Computed values

crystal, space group, method, result, measured
hexagonal Sc2Cu3Si, "P6_3/mmc, No. 194", DFT-r2SCAN, net magnetization 0.00 μB per atom, -
monoclinic KCr3O8, "C2/m, No. 12", r2SCAN+rVV10, cell volume per atom 14.2 Å3/atom, volume = 14.85 Å³/atom (diffraction)
tetragonal TlAlI4, "I-42m, No. 121", DFT-PBE, theoretical minimum direct energy gap 3.31 eV, -
vacancy-ordered double perovskite Cs2TeBr6, -, G0W0@r2SCAN (with r2SCAN's spin-orbit coupling added), theoretical offset of the smallest direct gap above the band gap in G0W0 with SOC 0.30 eV, -
orthorhombic LuHS2, "Cmc2_1, No. 36", DFT-HSE06, theoretical E_gap 3.04 eV, -
CsBaTa2S6, P21/m, DFT-r2SCAN, formation energy from the elements -1.59 eV/atom, -
cubic La3Al, "Pm-3m, No. 221", DFT-r2SCAN, bulk modulus K 39 GPa, -
monoclinic Ni5V2O10F2, "C2, No. 5", DFT-HSE06, theoretical E_gap 1.98 eV, -
cubic MgTiNi2, "Fm-3m, No. 225", DFT-r2SCAN, formation energy from the elements -0.27 eV/atom, -
trigonal Cs2BaTe2, "P-3m1, No. 164", DFT-r2SCAN, formation energy from the elements -1.49 eV/atom, -
tetragonal LiBePS4, "P-42c, No. 112", r2SCAN+rVV10, formation energy from the elements -0.80 eV/atom, -
rhombohedral perovskite BiAlO3, -, r2SCAN+U, theoretical minimum direct energy gap 3.53 eV, -
monoclinic KLuP2S6, "P2_1, No. 4", DFT-r2SCAN, net magnetization 0.00 μB per atom, -
rhombohedral TlF3, "R-3c, No. 167", DFT-r2SCAN, net magnetization 0.00 μB per atom, -
tetragonal CaRe2Ru2B4, "P-4, No. 81", DFT-PBE, G-modulus 90 GPa; Young's modulus 238 GPa, -
Mn8PdAu, P4/mmm, DFT-r2SCAN, formation energy from the elements -0.19 eV/atom, -